Computed values

ZnSiO3 (space group Amm2) was studied in GGA-PBEsol, where its Debye temperature derived from elastic moduli equals 494.1 K.
Within PET-OMat-S (machine-learned potential), Mg2ZnTe3 (space group Cc, No. 9) is found to have a V/N of 32.9 Å³/atom.
AlSe (space group Fm-3m) was studied in PET-OMAD-S (machine-learned potential) (remark: doubtful: it includes the strain energy of another functional's geometry), where its E_form equals -0.46 eV atom⁻¹.
Within GGA-PBEsol, 21R-SiC (space group R3m) is found to have an ε(0) of 10.6. Experiment gives SiC (hexagonal, P63mc) a static permittivity of 10 (300 K).
MoAs2 (space group C2/m, No. 12) (+1.6% (001) biaxial strain) was studied in r²SCAN, where its V/N equals 17.3 Å³/atom. Experiment gives unstrained MoAs2 (C2) a volume of 16.77 Å³/atom (diffraction).
Within r²SCAN, Sc3Bi2Se (space group Immm, No. 71) is found to have an E_form of -1.15 eV atom⁻¹.
Within GGA-PBEsol, SrCa2S3 (space group P-3m1, No. 164) is found to have a Debye temperature derived from elastic moduli of 407.5 K.
Within SCAN+rVV10, ZrRhPdCu (space group Pmmm, No. 47) is found to have an electronic density of states near the Fermi level (within about 0.2 eV) of 0.197 states/eV per atom and a mean Fermi velocity ⟨v_F⟩ of 3.997 10⁵ m/s.
Within HSE, In2Al3N5 (space group R3m, No. 160) (ε_biax = +2% in the (0001) plane, all other strains zero) is found to have a theoretical smallest valence-to-conduction band gap at the same k-point of 2.074 eV.
Within r²SCAN+D3(BJ), Bi2Si2O7 (space group C2/m, No. 12) (at 12 GPa) is found to have an ε(0) of 15.9.
Within r²SCAN, RbKSe (space group P4_2/mmc, No. 131) is found to have an electron band mass of 0.34 m_e.
Hf4RhZn (space group P4/mmm) (+2% biaxial strain in the (001) plane) was studied in r²SCAN, where its electronic density of states near the Fermi level (within about 0.2 eV) equals 0.566 states/eV per atom, its E_strain equals 9.248 meV/atom and its direction-averaged in-plane stress σ_ip (positive for tension) equals 3.857 GPa.
Within DFT-LDA, TiV2SiC4 (space group P3m1) is found to have an electronic density of states near the Fermi level (within about 0.2 eV) of 0.404 states/eV per atom.
Ga3P2As (space group P3m1, No. 156) was studied in r²SCAN0, where its theoretical smallest valence-to-conduction band gap at the same k-point equals 3.130 eV.
Within r²SCAN, KNaLi2Be4Sb2P2 (space group Cm, No. 8) is found to have a V/N of 18.7 Å³/atom.
Na2GeMoN4 (space group I-4, No. 82) (uniaxially strained by +1.6% along [001]) was studied in r²SCAN+D3(BJ)-ATM (remark: without LO-TO splitting), where its highest optical phonon frequency at Γ equals 976 cm^-1.